Pb6S5Se (space group P-3m1), +3% isotropic strain within the (0001) plane
functional: revPBE
effective mass of electrons: 0.17 m₀

CsMn2P2 (space group I4/mmm), opposite spins on successive (001) layers
functional: r²SCAN
total magnetic moment per atom: 0.00 μB/atom

Pb3SnS4 (space group P4/mmm), same cell size and shape as Pb3SnSe4
functional: PBEsol
theoretical smallest direct gap: 0.253 eV

AgCuAl2 (space group Imm2), same cell size and shape as NiCuAl2
functional: PBE
mean nearest-neighbor separation: 2.497 Å
mean bond length between the Ag site and its 12 nearest neighbours: 2.666 Å

ordered In0.75Ga0.25Sb (space group P-43m)
functional: PBE
remark: doubtful
empirically estimated Vickers hardness: 2.240 GPa
vL (polycrystal): 3.291 km s⁻¹
isotropic aggregate VS: 1.663 km s⁻¹
elastic Debye temperature θD: 169.9 K

rock-salt HfN (space group Fm-3m), +2.25% isotropic strain within the (001) plane
functional: PBE
remark: without LO-TO splitting
ω_max(Γ): 498 1/cm

LiNbO3-type MnSnO3
functional: PBEsol
remark: without LO-TO splitting
ω_max(Γ): 620 1/cm

TiRuP (space group P-62m), same cell size and shape as ScRuP
functional: PBEsol
mean nearest-neighbor separation: 2.512 Å
mean bond length between the Ti site and its 11 nearest neighbours: 2.800 Å

WVS2Te2, nanosheet, in-plane strain: +1.5%, biaxial
functional: r²SCAN
total magnetic moment per atom: 0.09 μB/atom

cubic perovskite BaTiO3
functional: PBE
cell volume per atom: 13.1 Å^3/atom
measured: volume 12.87 Å³/atom (diffraction)

LaY (space group R3m), at 4 GPa
functional: LDA
theoretical electronic band gap: 0.00 eV
measured: LaY (phase not stated) at ambient pressure: band gap 0 eV (a metal, no gap)

InGaS3 (space group R32), +0.8% isotropic strain within the (0001) plane
functional: PBEsol
lattice strain Δd/d0 of the (0001) planes: -0.662 %